{"compound": "AlN", "space_group": "F-43m", "system": "at 3 GPa", "method": "PBEsol0", "theoretical band gap [eV]": 5.25, "experiment": "AlN (zincblende, F-43m) at ambient pressure: band gap 5.4 eV (indirect)"}
{"compound": "Ge", "space_group": "P63/mmc", "method": "PET-OMAD-S (machine-learned potential)", "volume [Å³/atom]": 18.4, "experiment": "Ge (Fd-3m): volume 22.63 Å³/atom (298 K, diffraction)"}